DFT results

r2SCAN run on NiIn2 [I4/mcm] finished: heat of formation = -0.14 eV per atom
PBEsol run on CaPb3Se4 [Pm-3m] finished: heat of formation = -0.91 eV per atom
PET-OMAD-S (machine-learned potential) run on Sc2In [P6_3/mmc] finished: heat of formation = -0.43 eV per atom
PET-OMAD-S (machine-learned potential) run on B3As2Sb [I-4m2] finished: heat of formation = 0.15 eV per atom
PET-OMat-S (machine-learned potential) run on Ti2ScN [P63/mmc] finished: heat of formation = -0.91 eV per atom
PBEsol run on SrPb3Te4 [Pm-3m] finished: heat of formation = -0.70 eV per atom
TPSS run on Sc2GaN3 [I4/mmm] (remark: doubtful: it includes the strain energy of another functional's geometry) finished: heat of formation = -1.33 eV per atom
PBEsol run on alpha-alane (aluminum hydride) finished: heat of formation = -0.03 eV per atom [measured: formation enthalpy -12 kJ/mol, or -0.031 eV/atom (298 K, calorimetry)]
PBEsol run on TiTaNbC3 [I4mm] finished: heat of formation = -0.78 eV per atom
PBE run on TiAg3 [I4/mmm] finished: heat of formation = 0.09 eV per atom
rSCAN run on cassiterite (tin dioxide), initially in the rutile phase (remark: doubtful: it includes the strain energy of another functional's geometry) finished: heat of formation = -1.97 eV per atom [measured: formation enthalpy -577.6 kJ/mol, or -1.995 eV/atom (298 K)]
PBEsol run on TiAgCuRu [P4mm] finished: heat of formation = -0.12 eV per atom
PET-OMat-S (machine-learned potential) run on Hf2ZrCN2 [P-3m1] finished: heat of formation = -1.58 eV per atom
revPBE run on YPt5 [P6/mmm] finished: heat of formation = -0.67 eV per atom
PBEsol run on ordered Mo0.5W0.5C [R-3m] finished: heat of formation = 0.14 eV per atom
r2SCAN run on HfNiGe [F-43m] finished: heat of formation = -0.81 eV per atom
PET-OMat-S (machine-learned potential) run on Al2AsSb [P-4m2] finished: heat of formation = -0.28 eV per atom
PBEsol run on NaCl-type strontium oxide finished: heat of formation = -2.83 eV per atom [measured: formation enthalpy -592 kJ/mol (298 K, Kubaschewski thermochemical tables)]
PBE run on Ti3W3Al2 [R32] (remark: doubtful: it includes the strain energy of another functional's geometry) finished: heat of formation = -0.13 eV per atom
PBE run on TiMoN [R3m] (remark: doubtful: it includes the strain energy of another functional's geometry) finished: heat of formation = -0.90 eV per atom
LAK run on antiperovskite Ca3NSb finished: heat of formation = -1.15 eV per atom
PET-OMAD-S (machine-learned potential) run on NbVN2 [P-6m2] finished: heat of formation = -1.32 eV per atom
revTPSS run on AuGa2 [Fm-3m] finished: heat of formation = -0.19 eV per atom
PBEsol run on Ni3AgIn2 [P-6m2] finished: heat of formation = -0.05 eV per atom